Calculated properties

1. orthorhombic FeCoNi2 (space group Imm2, No. 44), constrained to the RuCoNi2 lattice: DFT (PBEsol) average nearest-neighbour interatomic distance 2.497 Å, ⟨dNN⟩ (Fe site, 12-fold coordination) 2.517 Å
2. monoclinic B4N2PAs (space group Cm, No. 8): MS-B86bl hole effective mass (harmonic mean over directions) 0.298 m₀
3. wolframite indium niobate, +0.5% [010] uniaxial strain: DFT (r2SCAN) volume 12.1 A^3/atom; vs lab value: unstrained InNbO4 (P2/c): volume 11.96 Å³/atom (diffraction)
4. rhombohedral B5PAs3Sb (space group R3m, No. 160), under biaxial strain of +0.5% in the (0001) plane: DFT (r2SCAN) me* 0.31 m₀
5. tetragonal LaW2SiGeC (space group P4mm, No. 99), constrained to the LaCr2SiGeC lattice: PET-OMat-S (machine-learned potential) B0 261 GPa
6. Hf2TiRu (space group P4/mmm), +1.5% biaxial strain in the (001) plane, other dimensions held: OFR2 average DOS within approximately ±0.2 eV of the Fermi level 1.292 states/eV per atom, Fermi-surface average of vF 2.835 10⁵ m/s, ΔE vs. the undeformed cell 7.990 meV per atom, direction-averaged in-plane stress σip (positive for tension) 5.163 GPa
7. Ti2MoPd (space group P4/mmm): hybrid DFT (HSE06) average DOS within approximately ±0.2 eV of the Fermi level 0.494 states/eV per atom, Fermi-surface average of vF 4.616 10⁵ m/s
8. tetragonal HfAuMn (space group I4mm, No. 107), constrained to the HfPdMn lattice: hybrid DFT (HSE06) calculated VBM–CBM gap 0.00 eV
9. Ga4BN2As3 (space group R3m): MS-PBEl average DOS within approximately ±0.2 eV of the Fermi level 0.127 states/eV per atom
10. orthorhombic In3BP4 (space group Imm2, No. 44), under biaxial strain of -2.4% in the (001) plane: DFT (r2SCAN) unit-cell parameter a 3.733 Å, b lattice parameter 11.66 Å, unit cell dimension c 8.200 Å, density ρ 4.457 g/cm³, average nearest-neighbour interatomic distance 2.283 Å, shortest P nearest-neighbour distance 1.791 Å
11. orthorhombic Sb2SO6 (space group Ccce, No. 68): DFT (r2SCAN) volume 12.5 A^3/atom
12. trigonal Rh4NiPt5 (space group P3m1, No. 156): DFT (r2SCAN) density ρ 16.48 g/cm³, average nearest-neighbour interatomic distance 2.675 Å, unit-cell parameter a 2.746 Å, unit cell dimension c 22.30 Å, ⟨dNN⟩ (Pt site, 12-fold coordination) 2.769 Å